Compound; Symmetry; Case; Functional; Remark; Result; measured
hexagonal WPtMo2S8; #187; -; LDA; -; atomic volume 17.1 Å^3/atom; -
orthorhombic Ga5N2P2As; #44; -; MACE-MPA-0 (machine-learned potential); -; frequency of the lowest Γ-point optical mode (negative values denote imaginary frequencies) 61.51 1/cm; -
tetragonal Zn3S2Se; #119; -; BLYP+D3(BJ); -; calculated electronic band gap 1.88 eV; -
tetragonal InGeGaTe3; #107; (100) plane strained biaxially by +1%; r²SCAN; -; "cell length c 19.31 angstrom; density 6.205 g cm⁻³; average nearest-neighbor distance 2.877 angstrom; shortest Ge nearest-neighbour distance 2.756 angstrom; d_max from Ge to its first coordination shell 2.987 angstrom; strain along the (100) plane normal -0.702 %"; -
triclinic selenium monosulfide (SeS); #1; (010) in-plane biaxial strain of +3%, no out-of-plane cell relaxation; r²SCAN+rVV10; doubtful: it relaxed to a cell whose proportions differ from the given one's by over 8%; "strain energy E_s 10.72 meV per atom; mean in-plane stress σ_∥ (positive = tensile) 2.103 GPa"; -
C40 NbSi2; P6422; -; SevenNet-0 (machine-learned potential); -; atomic volume 14.8 Å^3/atom; volume 14.60 Å³/atom (diffraction)
cubic Ni3Zn; #221; -; PBEsol; -; frequency of the lowest Γ-point optical mode (negative values denote imaginary frequencies) 187.9 1/cm; -
tetragonal CuBiOTe; #129; uniaxial [100] strain of +0.75%; r²SCAN+SOC; -; N(E) within ~0.2 eV of E_F 0.102 states/eV per atom; -
orthorhombic barium silicide; -; uniaxial [001] strain of +0.5%; HSE06; -; calculated direct band gap 1.486 eV; BaSi2 (Pnma): smallest direct gap 1.39 eV (film, 500 nm, 295 K, direct absorption edge from photocurrent spectrum)
cubic HfIn3N4; #221; (110) plane strained biaxially by +0.8%; rVV10; -; atomic volume 13.5 Å^3/atom; -
CsNCO; R3m; -; SevenNet-0 (machine-learned potential); -; "elastic stiffness constant C44 2.88 GPa; Poisson's ratio (Voigt–Reuss–Hill average) 0.403; longitudinal acoustic velocity (polycrystalline average) 2.718 km/s; v_t (polycrystal) 1.095 km/s; elastic Debye temperature θ_D 122.9 K"; -
trigonal KLiBe2As2; #164; -; mBEEF; -; calculated direct band gap 2.209 eV; -
rhombohedral YIrH6; #166; -; HSE06; -; formation enthalpy -0.56 eV atom⁻¹; -
monoclinic Ag2In2SeSTe2; #5; -; HSE06; -; "density 5.586 g cm⁻³; average nearest-neighbor distance 2.613 angstrom; length of lattice vector a 13.63 angstrom; lattice constant b 6.374 angstrom; cell length c 6.216 angstrom; conventional unit cell angle β 116.6 deg"; -
hexagonal SrPd2In; #194; uniaxial [11-20] strain of -1%; HSE06; without LO-TO splitting; ω_max(Γ) 182 1/cm; -
tetragonal TiSi2C3; #119; uniaxial [001] strain of -0.75%; LDA; -; atomic volume 11.0 Å^3/atom; -
cubic Ca4Fe; #221; -; HISS; doubtful: the run may have ended in a false, metastable or unconverged electronic or spin state; frequency of the lowest Γ-point optical mode (negative values denote imaginary frequencies) -27.76 1/cm; -
HP1-silicon(IV) sulfide; #14; +2.4% [010] uniaxial strain, lateral dimensions fixed; N12-SX; -; calculated electronic band gap 4.44 eV; -
tetragonal Cs2Ca2AsBi; #99; -; PET-OMAD-S (machine-learned potential); without LO-TO splitting; ω_max(Γ) 197 1/cm; -
cubic ordered Ga0.25Al0.75N; #215; (111) plane strained biaxially by -0.75%; HSE06; -; calculated direct band gap 4.638 eV; Ga0.25Al0.75N (alloy, wurtzite, P63mc): band gap 5.25 eV (film, 300 K, deep-UV photoluminescence)
triclinic Na5LiCl3Br3; #1; -; r²SCAN+rVV10; doubtful; hole effective mass m_h* harmonically averaged over directions 2.377 mₑ; -
monoclinic TlGaPBi; #9; -; r²SCAN+D3(BJ); -; N(E) within ~0.2 eV of E_F 0.023 states/eV per atom; -
InGa4P2As3; I-4m2; -; r²SCAN; -; "G_VRH 46.28 GPa; E_Hill 115.0 GPa; elastic stiffness constant C11 144.3 GPa; elastic stiffness constant C12 25.46 GPa; elastic stiffness constant C13 53.25 GPa"; -
Al3NP2; P-4m2; -; PET-MAD-S 1.6 (machine-learned potential); -; bulk elastic modulus 109 GPa; -